Within r2SCAN meta-GGA, Al₄P₃Sb [Amm2] (-1.2% strain applied along the [100] axis) is found to have a longest P bond length in the first coordination shell of 2.452 Å and a ⟨ε⊥⟩ of 0.288 %.
MgTaIr₂ [I4/mmm] was studied in GGA-PBEsol, where its mean atomic volume equals 15.2 Å3/atom.
Within DD-RSH-CAM, Y₅InN₆ [P2/m] is found to have a calculated energy band gap of 1.76 eV.
YRhAgZn [F4̄3m] was studied in r2SCAN+D3(BJ), where its DOS within ~0.2 eV of EF equals 0.551 states/eV per atom and its Fermi velocity averaged over the Fermi surface equals 5.722 10⁵ m/s.
Within HSE06 hybrid DFT, Cs₂SrSn₂Se₂S₂ [C2/m] is found to have a Γ-point frequency of the computational cell's topmost phonon branch of 286.6 cm-1.
argutite (GeO₂) (uniaxial [110] strain of +2%, laterally clamped) was studied in GGA-PBEsol (remark: without LO-TO splitting), where its top zone-centre optical mode equals 797 cm-1. In the lab, unstrained GeO2 (rutile, P42/mnm) shows a highest zone-centre phonon of 870 cm⁻¹ (single crystal, nonpolarized backscattering Raman).
Cu2Sb-type MnAlGe (-2% strain applied along the [001] axis) was studied in WC, where its DOS within ~0.2 eV of EF equals 0.536 states/eV per atom, its spin polarisation near the Fermi level equals -21.29 % and its max. atomic spin moment ms equals 1.946 Bohr magnetons. When unstrained MnAlGe (P4/nmm) is measured, the ordered moment is 1.4 μB (powder, for Mn, neutron diffraction).
Within HISS, SrSn₄Se₅ [Immm] (uniaxial [010] strain of -3%, laterally clamped) is found to have a calculated energy band gap of 0.42 eV.
In₄NP₂As [Pm] was studied in GGA-PBEsol, where its Voigt–Reuss–Hill shear modulus equals 30.64 GPa, its Hill Young's modulus EH equals 80.53 GPa, its Poisson's ratio νH in the Hill approximation equals 0.314, its empirically predicted hardness HV equals 4.626 GPa, its polycrystalline longitudinal elastic wave velocity vl equals 4.544 km/s and its polycrystalline transverse sound velocity equals 2.365 km/s.
Within r2SCAN meta-GGA, Co₄NiPtGa₆ [I4/mmm] is found to have a calculated density of 10.32 g cm⁻³, a mean distance to the closest neighbouring atom of 2.492 Å, a lattice constant a of 3.883 Å, a lattice parameter c of 19.39 Å, a Ni–neighbour distance averaged over the 14 closest atoms of 2.766 Å and a Pt–neighbour distance averaged over the 14 closest atoms of 2.770 Å.
Within r2SCAN meta-GGA, In₄SbPBi₂ [I4̄] is found to have a mean atomic volume of 34.1 Å3/atom.
YGaV₂O₈ [I4̄] (keeping the YScV₂O₈ lattice) was studied in r2SCAN+D3(BJ)-ATM (remark: without LO-TO splitting), where its top zone-centre optical mode equals 818 cm-1.
Cs₃SO₄H [P4̄3m] was studied in PBEsol+D3, where its enthalpy of formation equals -1.70 eV/atom.
Within AM05, TiVMo6 [P4/mmm] is found to have a DOS within ~0.2 eV of EF of 0.595 states/eV per atom.
TiTaGaC [P3̄m1] was studied in r2SCAN meta-GGA, where its mean atomic volume equals 13.9 Å3/atom.
Sn₂PtS₃Se₃ [P3m1] (uniaxial [0001] strain of +2.4%, laterally clamped) was studied in PET-OMat-S+D3(BJ) (machine-learned potential), where its softest optical mode frequency at q = 0 (negative if unstable) equals 17.38 cm-1.
Within HSE06 hybrid DFT, In₃Al₃PAs₅ [P3m1] is found to have a calculated minimum direct energy gap of 1.459 eV and a directionally averaged hole effective mass (harmonic mean) of 0.231 m₀.
Ca₃YAl₈ [P3m1] was studied in OFR2, where its DOS within ~0.4 eV of EF equals 0.512 states/eV per atom.
Within DFT-LDA, cubic AlP (+2.4% strain applied along the [111] axis) is found to have a softest optical mode frequency at q = 0 (negative if unstable) of 427.5 cm-1, a mean clamped-ion dielectric constant of 8.371, a directionally averaged long-wavelength refractive index of 2.893 and a birefringence (ne − no) of 0.034. In experiments on unstrained AlP (sphalerite, F-43m), the electronic permittivity is 7.5 (derived from refractive index measurements). In experiments on unstrained AlP (zincblende, F-43m), the refractive index is 3 (300 K).
Be₂ZnCdSe₄ [Pm] was studied in r2SCAN+D3(BJ)-ATM, where its mean atomic volume equals 20.8 Å3/atom.
delafossite AgAlO2 [R-3m] (at 3 GPa) was studied in DFT-LDA, where its calculated energy band gap equals 1.66 eV. In the lab, AgAlO2 (3-layer polytype, R-3m) at ambient pressure shows a band gap of 3.2 eV (powder, diffuse reflectance).
RbKH₂ [R3m] was studied in r2SCAN meta-GGA, where its electron band mass equals 0.49 m₀.
YScCu₂O₂Te₂ [P4mm] was studied in MACE-MPA-0 (machine-learned potential), where its softest optical mode frequency at q = 0 (negative if unstable) equals 37.76 cm-1.
Within r2SCAN meta-GGA, Nb2ZrTiN4 [P3m1] is found to have a 300 K lattice-scattering resistivity in the basal plane of 80.89 micro-ohm cm, a c-axis ρe-ph at 300 K of 49.86 micro-ohm cm, a λep of 0.541 and an electronic mean free path ℓ at 300 K of 3.495 nm.